1. BiNbTe₄ (No. 11), at 1 GPa: revTPSS N(E) within ~0.4 eV of EF 0.622 states/eV per atom
2. Co₈Si₃Ge (No. 6), +1.5% biaxial strain in the (001) plane: DFT-PBE atomic volume 11.1 A^3/atom
3. WNi (No. 123), -3.6% biaxial strain in the (001) plane, other dimensions held: PET-OMat-S (machine-learned potential) energy difference ΔE with respect to the unstrained lattice 65.26 meV/atom, mean in-plane stress σ∥ (positive = tensile) -23.39 GPa
4. ScGaAlInO6 (R3), +1.5% uniaxial strain along [0001]: GW (G0W0 from PBEsol) theoretical Eg^dir 5.089 eV
5. CuAu-ordered GaAlAs₂ (No. 115), +2% uniaxial strain along [001]: GFN1-xTB (tight binding) energy difference ΔE with respect to the unstrained lattice 1.499 meV/atom, axial stress under uniaxial loading (tensile positive) 1.082 GPa
6. Cd₂I₃Cl (No. 166), +1.6% biaxial strain in the (0001) plane: PBEsol+D3(BJ) hole effective mass (harmonic mean over directions) 0.653 m₀
7. MoS₂ (molybdenum disulphide), freestanding sheet: non-SCC DFTB+LJ (tight binding) theoretical Eg^dir 1.628 eV
8. HfSSe (No. 156): DFT-HSE06 theoretical Eg^dir 2.390 eV
9. AuLaTe2 (R-3m): DFT-PBE atomic volume 31.0 A^3/atom
10. NaBiF₄ (sodium bismuth fluoride) (No. 166): r2SCAN+D3(BJ) atomic volume 14.7 A^3/atom
11. HgZnSb (No. 129): PET-OMAD-S (machine-learned potential) (remark: doubtful: it relaxed to a cell whose proportions differ from the given one's by over 8%) minimum optical phonon frequency ω_min at the Γ point (imaginary modes negative) 26.27 cm^-1
12. BaSrZr2O6 (Amm2), +1.2% uniaxial strain along [001]: DFT-r2SCAN (remark: doubtful) hole effective mass (harmonic mean over directions) 1.347 m₀
13. Mo3CrCN3 (Pm), at 6 GPa: DFT-PBEsol d_max from Mo to its first coordination shell 2.173 Å, volume change -1.543 %
14. Bi₅SbSe₂Te₇ (No. 156): PET-OMat-S+D3(BJ) (machine-learned potential) atomic volume 32.2 A^3/atom
15. MnPtAs (F-43m): PET-OMat-S (machine-learned potential) atomic volume 18.1 A^3/atom
16. CaTiO₃ (calcium titanate) (No. 160): WC (remark: doubtful: it includes the strain energy of another functional's geometry) E_form -3.20 eV atom⁻¹ [experiment: CaTiO3 (perovskite, Pnma): formation enthalpy = -397 kcal/mol, or -3.44 eV/atom (298 K)]
17. CsCl-type cesium bromide (No. 221), at 3 GPa: DFT-r2SCAN (remark: without LO-TO splitting) highest phonon wavenumber at q = 0 (without LO–TO splitting) 99 cm^-1 [experiment: CsBr (Pm-3m) at ambient pressure: highest zone-centre phonon = 76.39 cm⁻¹ (measured phonon dispersion)]
18. Ag (Fm-3m): DFT-PBE N(E) within ~0.2 eV of EF 0.275 states/eV per atom, ⟨vF⟩ 13.87 10⁵ m/s, polarization-averaged intraband plasma energy 8.957 eV, direction-averaged ρλ 8.705 10⁻¹⁶ Ω m² [experiment: plasma energy = 9.2 eV (Drude fit with constant interband permittivity)]
19. PbCd₂S₂Se (No. 156): DFT-PBE conduction-band effective mass 0.26 m₀
20. antiperovskite Ca₃SnO (No. 221): DFT-r2SCAN atomic volume 22.4 A^3/atom [experiment: volume = 22.59 Å³/atom (diffraction)]
21. Cd₂SSe (No. 187), -1.2% biaxial strain in the (0001) plane: DFT-PBEsol atomic volume 21.1 A^3/atom
22. CoAgZn₂ (No. 123), +0.5% biaxial strain in the (001) plane: PET-MAD-S 1.6 (machine-learned potential) minimum optical phonon frequency ω_min at the Γ point (imaginary modes negative) 94.15 cm^-1
23. LaYOsMg (No. 216): PET-MAD-S 1.6 (machine-learned potential) shear modulus (VRH average) 20.25 GPa, aggregate Young's modulus Y (VRH) 54.73 GPa, c11 96.65 GPa, c12 43.63 GPa, c44 16.90 GPa, polycrystalline Poisson's ratio ν (Hill average) 0.351
24. NaOH (sodium hydroxide) (No. 160): HSEsol theoretical Eg^dir 5.174 eV